Simulation summary

Li6NBr3 (space group P-3m1) | DD-RSH-CAM | calculated Eg (direct) 3.993 eV
Sn3S4Se2 (space group P3m1) | SOGGA11 | calculated Eg (direct) 1.716 eV
Ca2MgF6 (space group I4/mmm) | HSE06 | calculated Eg (direct) 8.784 eV
Cd3Hg2S4Te (space group Imm2), at 1 GPa | HSE06 | calculated Eg (direct) 0.751 eV
Li3TaO4 (space group I-42m) | HSE06 | calculated Eg (direct) 7.294 eV [expt.: Li3TaO4 (alloy, Fm-3m): smallest direct gap = 4.95 eV (diffuse reflectance)]
chalcopyrite AgInTe2, -0.8% (100) biaxial strain | HSE06 | calculated Eg (direct) 0.987 eV | total energy per atom referenced to zero strain 0.589 meV per atom | average in-plane normal stress (+ tensile, − compressive) -0.348 GPa [expt.: unstrained AgInTe2 (I-42d): smallest direct gap = 1.12 eV (300 K, absorption)]
Mg2HgO3 (space group P42/mmc) | HSE06 | calculated Eg (direct) 1.984 eV
HfSnS2Se2 (space group Cm) | HSE06+D3(BJ) (remark: doubtful) | calculated Eg (direct) 1.075 eV
K2YO6Br (space group Fm-3m) | WC | calculated Eg (direct) 0.757 eV
AuGaSnS4 (space group I-4) | HSE06 | calculated Eg (direct) 1.878 eV | harmonic mean of the directional hole effective masses 0.444 m0
zincblende SiC, -0.5% (111) biaxial strain | CAM-B3LYP | calculated Eg (direct) 9.128 eV | total energy per atom referenced to zero strain 1.133 meV per atom | average in-plane normal stress (+ tensile, − compressive) -3.285 GPa [expt.: unstrained SiC (3C, F-43m): smallest direct gap = 6.0 eV (298 K)]
Cs2Y2MgCdSe6 (space group Amm2), using the Cs2Y2MgZnSe6 cell parameters | r2SCAN0 | calculated Eg (direct) 4.334 eV
Mg2NF (space group R-3m) | DD-r2SCANH | calculated Eg (direct) 3.309 eV
orthorhombic-I ZrO2 (space group Pbca) | evGW@r2SCAN | calculated Eg (direct) 5.833 eV [expt.: ZrO2 (monoclinic, P21/c): smallest direct gap = 5.3 eV (electron energy loss spectroscopy)]
Ag2InAlSe4 (space group I-4) | HSE06 | calculated Eg (direct) 1.621 eV
ScAl3N4 (space group P3m1) | evGW0@PBEsol | calculated Eg (direct) 4.702 eV
Al5N2P2As (space group Imm2), using the Ga5N2P2As cell parameters | r2SCANh | calculated Eg (direct) 2.370 eV
TiSe3 (space group P21/m), [010], [100] shear strain component = +3.6% | r2SCAN+rVV10 (remark: doubtful: the gap is so narrow that the bands may be crossed or inverted) | calculated Eg (direct) 0.145 eV
AgCl (space group P63mc) | WC | calculated Eg (direct) 1.051 eV [expt.: AgCl (Fm-3m): smallest direct gap = 5.15 eV (single crystal, direct transition at zone centre)]
CrSi2 (space group Fddd), +3% biaxial strain in the (001) plane | HSE06 | calculated Eg (direct) 1.135 eV | total energy per atom referenced to zero strain 20.76 meV per atom | average in-plane normal stress (+ tensile, − compressive) 9.014 GPa [expt.: unstrained CrSi2 (P6222): smallest direct gap = 0.67 eV (optical absorption)]
Zn4S3Te (space group R3m), uniaxially strained by -4.5% along [0001] | PBE0 | calculated Eg (direct) 2.089 eV | total energy per atom referenced to zero strain 15.34 meV per atom | σ (uniaxial, tension positive) -4.873 GPa
K2NaAuO (space group P4/mmm) | PBEsol | calculated Eg (direct) 0.798 eV
CsYHgSe3 (space group Cmcm) | HSE06 | calculated Eg (direct) 2.337 eV [expt.: band gap = 2.54 eV (orthorhombic, single crystal, (001) face, measured on (001) crystal face)]
zincblende MgTe, uniaxially strained by +2% along [001] | LAK | calculated Eg (direct) 3.147 eV [expt.: unstrained MgTe (zincblende, F-43m): band gap = 3.4 eV (direct, low temperature)]
InB3N4 (space group P-4m2) | GFN1-xTB (tight binding) | calculated Eg (direct) 0.311 eV
YTeH (space group P-6m2), -3.6% uniaxial strain along [0001], other dimensions held | DD-RSH-CAM | calculated Eg (direct) 2.053 eV
Mg2SeTe (space group I-42d), -1.5% (100) biaxial strain | PBEsol | calculated Eg (direct) 2.261 eV
GaSeBr (space group P21/m) | rVV10 | calculated Eg (direct) 1.682 eV
AlSiCN (space group P3m1), -2.4% (0001) biaxial strain | HLE17 | calculated Eg (direct) 4.902 eV
AcSCl (space group F-43m), +1% (111) biaxial strain | HSE06 | calculated Eg (direct) 4.813 eV | total energy per atom referenced to zero strain 1.268 meV per atom | average in-plane normal stress (+ tensile, − compressive) 0.727 GPa
KAgF2 (space group P63/mmc), +1.5% biaxial strain in the (11-20) plane | HSE06 | calculated Eg (direct) 4.019 eV
InAl4Sb5 (space group I-4m2), -2.4% (001) biaxial strain | r2SCAN+D3(BJ)-ATM | calculated Eg (direct) 1.425 eV